Ti2MnFeCo4 (No. 123) by DFT-r2SCAN -> formation energy -0.4 eV per atom
Rb2Ag2Ni(CN)4 (No. 12) by DFT-r2SCAN -> formation energy 0.0 eV per atom
ZrCl3 (No. 63) by r2SCAN+D4 -> formation energy -2.0 eV per atom; vs measured: ZrCl3 (phase not stated): formation enthalpy = -171 kcal/mol (298 K)
Ruddlesden–Popper Cs2SnI2Cl2 by r2SCAN+rVV10 -> formation energy -1.6 eV per atom
LiMnSnO4 (No. 74) by r2SCAN+U -> formation energy -2.0 eV per atom
Ba4Sr2Ta2O11 (No. 1) by DFT-HSE06 -> formation energy -3.0 eV per atom
LaTcN3 (No. 15) by DFT-r2SCAN -> formation energy -0.8 eV per atom
CaSO4 (I-4) by DFT-HSE06 -> formation energy -2.2 eV per atom; vs measured: CaSO4 (anhydrite (insoluble), Cmcm): formation enthalpy = -342.76 kcal/mol (298 K)
La2Sb (No. 139) by DFT-PBE -> formation energy -0.9 eV per atom; vs measured: formation enthalpy = -293.8 kJ/mol (300 K, direct-reaction isoperibol calorimetry)
LiGdN2H2 (R-3m) by r2SCAN+rVV10 -> formation energy -0.9 eV per atom
Be4MoO3N2 (P3m1) by DFT-r2SCAN -> formation energy -2.1 eV per atom
NiPt3O6 (No. 65) by DFT-r2SCAN -> formation energy -0.7 eV per atom